Simulation summary

[r2SCAN+D3(BJ)-ATM] BaAgBi(100) (space group P4/nmm), 5.0 Å film: ionization energy = 2.69 eV
[DFT-LDA] ZrS2 (zirconium disulfide) (space group Fd-3m), (001) slab, 10.3 Å film: ionization energy = 6.10 eV [experiment: ZrS2 (P-3m1): ionisation energy = 6.9 eV (single crystal, (001) face, photoemission threshold)]
[HSE] GaB2P3(100) (space group Imm2), 10.1 Å film: ionization energy = 5.87 eV
[HSE] K2CuVS4 (space group Fddd), (100) surface, 4.0 Å film: ionization energy = 4.71 eV
[DFT-LDA] CdSe (space group P42/mnm), (101) surface, 11.2 Å film: ionization energy = 5.92 eV [experiment: CdSe (wurtzite, P63mc): ionisation energy = 6.62 eV (photothreshold)]
[r2SCAN+rVV10] Ca2Nb2O7 (calcium pyroniobate) (space group C2/m), (110) slab, 16.4 Å film: ionization energy = 6.96 eV
[r2SCAN+D4] FrNa2P(100) (space group Pmmn), 9.9 Å film: ionization energy = 2.76 eV
[MS1] MnS2 (manganese disulfide) (space group P63mc), nanosheet, 1 layer: ionization energy = 5.64 eV
[HISS] Bi5SbSe2Te7 (space group Cm), nanosheet, 1 layer: ionization energy = 5.76 eV
[SCAN] Mg2SSe(010) (space group Pmmn), 16.0 Å film: ionization energy = 5.24 eV
[optB86b-vdW] MgI2 (magnesium iodide) (space group P3m1), nanosheet, 1 layer: ionization energy = 6.54 eV
[DFT-LDA] TiSn4S9Se (space group Cm), nanosheet, 1 layer: ionization energy = 6.16 eV